At the DFT-LDA level, BaSi (Cmcm, orthorhombic) shows a volume of 29.4 A^3/atom. In experiments on it, the volume is 30.97 Å³/atom (diffraction).

According to DFT (PBE), Mg3Hg3Se5S (Cm) has a volume of 28.1 A^3/atom.

According to MACE-MPA-0 (machine-learned potential), CdZnO₂ (P3m1, trigonal) has a volume of 14.6 A^3/atom.

At the DFT (PBE) level, PrHg2 (P6/mmm) (remark: not the ground state) shows a volume of 25.8 A^3/atom.